Calculations on CdZnHg3SeTe4 (Cm) (+1.6% equibiaxial strain in (010)) with AM05 yield an atomic volume of 33.3 Å³/atom.
With GGA-PBE, we obtain for a nanosheet of indium sesquitelluride (biaxially strained in plane by +1.5%) a work function of 5.47 eV.
With GGA-PBEsol, we obtain for lithium hexafluoroplatinate(IV) (P4_2/mnm) (+2% equibiaxial strain in (001)) a calculated Eg of 2.41 eV.
With GGA-PBEsol, we obtain for CoFeB2 (Pmn2_1) (+2% equibiaxial strain in (001)) a cell parameter a of 3.047 Å, a b-axis length of 5.346 Å, a length of lattice vector c of 3.871 Å, a ρ of 7.183 g/cc, a mean distance to the closest neighbouring atom of 1.957 Å and a shortest B–X distance (X in the first shell) of 1.829 Å.
Calculations on MnHfSi2 (Pmn2_1) with r²SCAN yield a net magnetization of 0.47 μB/atom.
With PET-OMat-S (machine-learned potential), we obtain for K4ZnP2 (R-3m) (+3% biaxial strain in the (0001) plane) an atomic volume of 36.7 Å³/atom. When unstrained K4ZnP2 (R-3m) is measured, the volume is 34.53 Å³/atom (diffraction).
With GGA-PBE, we obtain for MoW (Cmmm) a cell parameter a of 3.167 Å, a b-axis length of 4.487 Å, a length of lattice vector c of 4.486 Å, a ρ of 14.57 g/cc, a mean distance to the closest neighbouring atom of 2.746 Å and a smallest separation between any tungsten atom and another atom of 2.746 Å.
With GGA-PBEsol, we obtain for a nanosheet of BiSbS3 (biaxially strained in plane by +1.6%) (remark: without LO-TO splitting) a highest phonon wavenumber at q = 0 (without LO–TO splitting) of 264 cm^-1.
Calculations on PdPtSi (F-43m) (+3% equibiaxial strain in (001)) with GGA-PBE yield an average DOS within approximately ±0.2 eV of the Fermi level of 0.409 states/eV per atom, an average band velocity magnitude at EF of 7.516 10⁵ m/s and an average in-plane normal stress (+ tensile, − compressive) of 6.798 GPa.
With GGA-PBE, we obtain for a sheet of Bi4Te3Se3 (+1.5% biaxial strain in its plane) an E_vac − E_CBM of 4.98 eV.
Calculations on NbPO5 (P4/nmm) (-3% biaxial strain in the (001) plane, other dimensions held) with GGA-PBE yield a strain energy per atom of 26.43 meV atom⁻¹ and an average in-plane normal stress (+ tensile, − compressive) of -11.21 GPa.
With r²SCAN+rVV10, we obtain for 3R-molybdenum(IV) selenide (R3m) (+1.5% equibiaxial strain in (0001)) a harmonic average of the effective mass of holes over crystal directions of 0.821 m0, a strain energy per atom of 6.026 meV atom⁻¹ and an average in-plane normal stress (+ tensile, − compressive) of 3.176 GPa. Experiment gives MoSe2 (phase not stated) a hole mass of 0.67 m_e (monolayer, spin-resolved, lighter of two spin-split valence bands).
With revPBE, we obtain for NbCrLiO4 (Imma) an average DOS within approximately ±0.4 eV of the Fermi level of 0.292 states/eV per atom, a spin polarization P close to the Fermi level of -9.15 % and a maximum local spin moment of 2.676 Bohr magnetons.
With LDA, we obtain for InCu5 (Pmm2) an atomic volume of 12.7 Å³/atom.
With LDA, we obtain for SiGe2 (P-3m1) a calculated minimum direct band gap of 0.884 eV.
Calculations on Sn4SSeTe2 (Pm) (+1.6% equibiaxial strain in (001)) with PW91 yield a calculated Eg of 0.50 eV.
With GGA-PBE, we obtain for NiPtPdFe (Pmmm) a net magnetization of 1.16 μB/atom.
With GGA-PBEsol, we obtain for YRu3SnSi (P-6m2) (+3.6% biaxial strain in the (0001) plane) (remark: doubtful) an average DOS within approximately ±0.2 eV of the Fermi level of 1.093 states/eV per atom.
With mBJ, we obtain for AlGaCu2O4 (C2/m) (remark: doubtful) a harmonic average of the effective mass of holes over crystal directions of 3.040 m0.
Calculations on SnSi4CGe4 (R3m) (at a pressure of 2 GPa) with GFN1-xTB (tight binding) yield an average DOS within approximately ±0.2 eV of the Fermi level of 0.130 states/eV per atom.
Calculations on Hf2PbCaO6 (P4/mmm) (constrained to the CaPbTi2O6 lattice) with r²SCAN (remark: doubtful) yield a harmonic average of the effective mass of holes over crystal directions of 1.584 m0.
Calculations on Sc2GaN3 (P-3m1) (-1.6% uniaxial strain along [11-20]) with PET-MAD-S 1.6 (machine-learned potential) (remark: without LO-TO splitting) yield a highest phonon wavenumber at q = 0 (without LO–TO splitting) of 705 cm^-1.
With AM05, we obtain for PdNi (P-6m2) (+1.5% biaxial strain in the (10-10) plane) a net magnetization of 0.54 μB/atom.
With GGA-PBEsol, we obtain for TlAuSe2 (I-4m2) (+1% equibiaxial strain in (001)) a calculated Eg of 0.00 eV.